Calculated properties

1. ZnMg₂N₂ in P-3m1: DFT-PBEsol electron band mass 0.11 m_0
2. tetragonal titanium hydride, +1.12% [001]/[110] shear strain: DFT-PBEsol density of states within about 0.2 eV of the Fermi energy 0.377 states/eV per atom, average Fermi velocity 2.493 10⁵ m/s, Drude ħω_p (rms average over x, y and z) 3.119 eV, orientation-averaged ρλ product 15.62 10⁻¹⁶ Ω m², strain energy 0.037 meV/atom, shearing stress (τ) 0.196 GPa
3. diyttrium carbide in R-3m, (0001)-plane biaxial strain: +4.5%: DFT-PBE cell volume per atom 24.7 Å³ per atom [measured: unstrained Y2C (R-3m): volume 22.71 Å³/atom (diffraction)]
4. B1 barium sulfide, (111)-plane biaxial strain: +0.75%: GW (G₀W₀@PBE) theoretical E_gap 3.44 eV [measured: unstrained BaS (Fm-3m): band gap 3.78 eV]
5. antifluorite magnesium stannide, +2% (001) biaxial strain, out-of-plane dimension fixed: PET-OMat-S (machine-learned potential) lowest Γ-point phonon frequency excluding acoustic modes (imaginary reported as negative) 160.9 1/cm
6. Al₃PSb₂ in I-4m2, +3.38% [001]/[100] shear strain: DFT-PBEsol directional harmonic mean hole mass ⟨1/m_h*⟩⁻¹ 0.212 m_0, strain energy 3.780 meV/atom, shearing stress (τ) 1.374 GPa
7. In₂GaP₃ in I-4m2, in the In₂AlP₃ lattice: DFT-PBEsol theoretical E_gap 0.76 eV
8. HfMoTi₂N₄ in P4mm: DFT-PBEsol lowest Γ-point phonon frequency excluding acoustic modes (imaginary reported as negative) 87.64 1/cm
9. hexagonal diamond Si in P63/mmc, +1.5% biaxial strain in the (10-10) plane: GFN1-xTB (tight binding) cell volume per atom 22.5 Å³ per atom [measured: unstrained Si (Fd-3m): volume 20.02 Å³/atom (300 K, diffraction)]
10. D022 titanium trialuminide, +1.6% [001] uniaxial strain: PET-MAD-S 1.6 (machine-learned potential) (remark: without LO-TO splitting) top zone-centre optical mode 347 1/cm
11. ZnAl2Se4 in I-4: DFT-PBEsol (remark: without LO-TO splitting) top zone-centre optical mode 373 1/cm
12. rock-salt CdS in Fm-3m: DFT-PBE theoretical E_gap 0.24 eV [measured: CdS (phase not stated): band gap 2.42 eV (direct, bulk)]